DFT results

HgPb2SSe2 in No. 156 (on the lattice of Cd2HgSSe2) was studied in PBEsol (remark: doubtful: a control may not isolate what it is meant to, or may not be quite as described; without LO-TO splitting), where its highest phonon wavenumber at q = 0 (without LO–TO splitting) equals 244 cm^-1.
Al3PSb2 in P3m1 (-1.6% uniaxial strain along [0001]) was studied in r2SCAN, where its strain energy equals 2.504 meV atom⁻¹ and its uniaxial stress σ (positive in tension) equals -1.897 GPa.
Within SCAN0, I5InK4 in No. 87 is found to have a calculated energy band gap of 4.30 eV.
PbPd5 in No. 12 was studied in r2SCAN, where its average of the 12 shortest interatomic distances from the Pb site equals 2.841 Å.
Within PBE0, FeSi-type RuSi in No. 198 (-2% biaxial strain in the (111) plane) (remark: doubtful) is found to have a calculated energy band gap of 1.30 eV. In the lab, unstrained RuSi (P213) shows a band gap of 0.26 eV (electrical transport).
O6PbSn3 in No. 146 was studied in PBEsol, where its enthalpy of formation equals -1.27 eV atom⁻¹.
Hg2PbTe4Zn in No. 25 was studied in evGW0@r2SCAN, where its calculated energy band gap equals 0.81 eV.
Ga2MgZr in No. 123 was studied in PBEsol, where its enthalpy of formation equals -0.48 eV atom⁻¹.
HfNb2O8Sr in No. 164 (on the lattice of SrHfV2O8) was studied in HSE06, where its calculated energy band gap equals 5.77 eV.
GaNbO4 in No. 13 was studied in PBEsol, where its elastic-constant Debye temperature T_D equals 553.5 K.
Within PBEsol, CaPd7 in No. 225 is found to have a lowest zone-centre optic mode frequency (negative when imaginary) of 99.77 cm^-1, an electron-phonon interaction constant lambda of 0.258 and an electronic mean free path at T = 300 K of 6.935 nm.
ordered Mg0.2Zn0.8O in No. 12 was studied in HSE06, where its calculated smallest direct gap equals 3.581 eV. Experimentally, Mg0.2Zn0.8O (alloy, Fm-3m) has a smallest direct gap of 4.73 eV (film, abstract says band gap).